ScAlN2 (P2/m), neutral Sc vacancy (site 2 of 3), 32-atom cell | DFT (PBEsol) (remark: doubtful: the moment doesn't fit the electron count, so bands are partly filled on this k-mesh) | net spin moment of the cell 0.598 μB | largest spin moment on one atom 0.175 μB
ordered In<sub>0.25</sub>Al<sub>0.75</sub>P<sub>0.5</sub>As<sub>0.5</sub> (P1, no. 1), neutral antisite P on the Al sublattice (P<sub>Al</sub>) (site 3 of 3), supercell of 32 atoms | HSE06 hybrid DFT | theoretical widest gap near the Fermi level 0.813 eV | theoretical gap between filled and empty levels 0.813 eV
AlBN2 (R3m), (11-20) surface, 8.5 Å film | LAK | ionization potential 5.24 eV
TiAu<sub>2</sub>Al, (110) slab, roughly 9 angstroms thick | DFT (PBEsol) | density of states within about 0.2 eV of the Fermi level 0.654 states/eV per atom | spin polarisation near the Fermi level 21.86 % | largest spin moment on one atom 0.845 μB
Pd<sub>5</sub>NiGeSi<sub>2</sub> (Amm2, no. 38), (010) surface, thickness t = 16.9 Å | DFT (PBEsol) | density of states within about 0.2 eV of the Fermi level 0.237 states/eV per atom
RuAl<sub>2</sub> (Fddd, no. 70), substitutional Mo on the Ru site (Mo<sub>Ru</sub>), 1 of 8 replaced | HSE06 hybrid DFT (remark: doubtful: the moment doesn't fit the electron count, so bands are partly filled on this k-mesh) | theoretical widest gap near the Fermi level 0.336 eV | theoretical gap between filled and empty levels 0.000 eV | net spin moment of the cell 1.75 μB | largest spin moment on one atom 0.923 μB [experiment: undoped RuAl2 (Fddd): band gap 0.3 eV (polycrystal, 95% dense, Arrhenius fit of resistivity above 500 K)]
Mg2IrAl3 (P63/mmc) | r2SCAN meta-GGA | lattice constant a 5.225 Å | lattice constant c 8.436 Å
ZrS3 (P21/m), Ga substituting for Zr, 1 in 8 | r²SCAN+rVV10 | theoretical widest gap near the Fermi level 0.682 eV | theoretical gap between filled and empty levels 0.313 eV [experiment: undoped ZrS3 (monoclinic, P21/m): optical gap 2.17 eV (single crystal, optical transmission)]
Ca5Au4Ge (P4/mmm), (110) surface, 10.0 Å film | DFT (PBEsol) | surface energy 0.71 J/m²
CsAcSSe (R3m, no. 160), (11-20) surface, thickness t = 4.5 Å | sX-LDA | theoretical smallest direct gap 2.712 eV
Rh<sub>4</sub>CuAl<sub>5</sub> (P4/mmm, no. 123) | SevenNet-0 (machine-learned potential) | lowest optical phonon at the zone centre (negative if imaginary) 53.02 cm⁻¹
4Hb-TaSe<sub>2</sub> (P6<sub>3</sub>/mmc, no. 194), substitutional Sc on the Ta site (Sc<sub>Ta</sub>) (site 1 of 2), 1 of 16 replaced | r²SCAN+D3(BJ) (remark: doubtful: the cells may differ in a second way, such as a distortion that only some of them made, so their differences needn't come from the stated change) | substitution energy -2.26 eV
Co<sub>2</sub>Ge<sub>3</sub> (C2/c, no. 15), (010) surface, thickness t = 7.4 Å | HSE06 hybrid DFT | work function 4.51 eV
Mo<sub>2</sub>C (I4/mcm, no. 140) | HSE06 hybrid DFT | density of states within about 0.4 eV of the Fermi level 0.452 states/eV per atom
NiV<sub>2</sub>S<sub>4</sub> (C2/m, no. 12), (001) surface, thickness t = 10.4 Å | AM05 | work function 5.08 eV
Ge<sub>2</sub>Si<sub>2</sub>C (Imm2, no. 44), substitutional B on the Si site (B<sub>Si</sub>) (site 1 of 4), 1 of 20 replaced | DFT (PBEsol) (remark: doubtful: it relaxed to a cell whose proportions differ from the given one's by over 8%) | density of states within about 0.4 eV of the Fermi level 0.126 states/eV per atom